DFT results

1. scandium-doped ZrO2 in the polar Pca2_1 phase, Sc on 6.25% of cation sites with compensating V_O on 1.56% of O sites, (001) film at -1% biaxial strain, one quasi-random Zr30Sc2O63 cell: r2SCAN (remark: not checked against measurements) a-axis lattice parameter 5.223 angstrom, unit-cell parameter b 5.020 angstrom, lattice parameter c 5.139 angstrom
2. hexagonal ScRuSi: r2SCAN a-axis length 6.890 angstrom, c 3.361 angstrom; vs experimental value: a = 6.878, c = 3.375 Å (hexagonal Fe2P-type (ZrNiAl-type), 300 K, powder XRD)
3. Li2La2Si3 [Cmcm], axes a < c < b: r2SCAN a-axis length 4.526 angstrom, b-axis lattice constant 18.846 angstrom, c 6.929 angstrom; vs experimental value: a = 4.5, b = 18.803, c = 6.896 Å (X-ray diffraction, on the paper's own axes)
4. h-BN-like Al0.67Sc0.33N with 12.5% Gd substitution on the cation sublattice, layers constrained to be planar, stress-free, one quasi-random Al26Sc16Gd6N48 cell: r2SCAN (remark: not checked against measurements) a-axis lattice parameter 3.522 angstrom, lattice parameter c 4.461 angstrom
5. hexagonal CaZnPb [P6_3/mmc]: r2SCAN a-axis length 4.624 angstrom, c 8.485 angstrom
6. polar orthorhombic (Pca21) ZrO2 with Er on 6.25% of the cation sites and compensating vacancies on 1.56% of the O sites, (001) film at +2% biaxial strain, one quasi-random Zr30Er2O63 cell: LDA (remark: not checked against measurements) a-axis lattice parameter 5.324 angstrom, unit-cell parameter b 5.131 angstrom, lattice parameter c 4.990 angstrom
7. zinc- and niobium-codoped wurtzite GaN, with 16.7% and 8.33% of cation sites occupied, respectively, stress-free, one quasi-random Ga36Zn8Nb4N48 cell: r2SCAN (remark: not checked against measurements) a-axis lattice parameter 3.222 angstrom, lattice parameter c 5.215 angstrom
8. perovskite-type SrTiO3/SrSnO3 superlattice with (111) interfaces, 1 and 1 cation planes in turn, stress-free, space group P21/c, pseudocubic axes a ≤ b ≤ c: r2SCAN+rVV10 (remark: not checked against measurements) cell length a 3.958 angstrom, b lattice parameter 3.972 angstrom, c 3.972 angstrom, cell volume per formula unit 62.44 Å^3, average bond angle at the anions bridging octahedra 164.9 degrees, maximum angular distortion of the unit cell from 90° 0.2 degrees
9. Al,F-codoped polar orthorhombic HfO2 (Pca2₁) with Al on 12.5% of cation sites and F on 6.25% of anion sites, stress-free, one quasi-random Hf28Al4O60F4 cell: HSE06 (remark: not checked against measurements; a more distorted form of the stress-free polar phase is lower) a-axis lattice parameter 5.289 angstrom, unit-cell parameter b 4.983 angstrom, lattice parameter c 5.055 angstrom
10. LaScO3 perovskite, (110) film at 0% biaxial strain, space group P-1, pseudocubic axes a ≤ b: r2SCAN+rVV10 (remark: not checked against measurements) cell length a 4.036 angstrom, b lattice parameter 4.044 angstrom, c 4.041 angstrom, cell volume per formula unit 65.97 Å^3, average bond angle at the anions bridging octahedra 148.8 degrees, maximum angular distortion of the unit cell from 90° 0.5 degrees
11. zinc-blende-type AlN alloyed with Er at a cation fraction of 50%, stress-free, one quasi-random Al24Er24N48 cell: r2SCAN (remark: not checked against measurements) a-axis lattice parameter 4.781 angstrom
12. erbium-doped Hf0.5Zr0.5O2 in the polar Pca2_1 phase, Er on 6.25% of cation sites with compensating V_O on 1.56% of O sites, (111) film at 0% biaxial strain, one quasi-random Hf15Zr15Er2O63 cell: LDA (remark: not checked against measurements) a-axis lattice parameter 5.200 angstrom, unit-cell parameter b 5.013 angstrom, lattice parameter c 5.047 angstrom
13. gamma-TiH [P4_2/mmc]: r2SCAN (remark: the lattice has imaginary phonons at 295 K in one or more functionals) a-axis length 2.947 angstrom, c 4.558 angstrom
14. layered hexagonal (held flat) GaN with Yb on 16.7% of the cation sites, stress-free, one quasi-random Ga40Yb8N48 cell: PBEsol (remark: not checked against measurements) a-axis lattice parameter 3.416 angstrom, lattice parameter c 4.693 angstrom
15. scandium-doped wurtzite AlN (12.5% of cation sites), stress-free, one quasi-random Al42Sc6N48 cell: PBEsol a-axis lattice parameter 3.168 angstrom, lattice parameter c 4.999 angstrom
16. magnesium- and tantalum-codoped wurtzite AlN, with 25% and 12.5% of cation sites occupied, respectively, (0001) film at +3% biaxial strain, one quasi-random Al30Mg12Ta6N48 cell: r2SCAN+rVV10 (remark: not checked against measurements) a-axis lattice parameter 3.314 angstrom, lattice parameter c 4.868 angstrom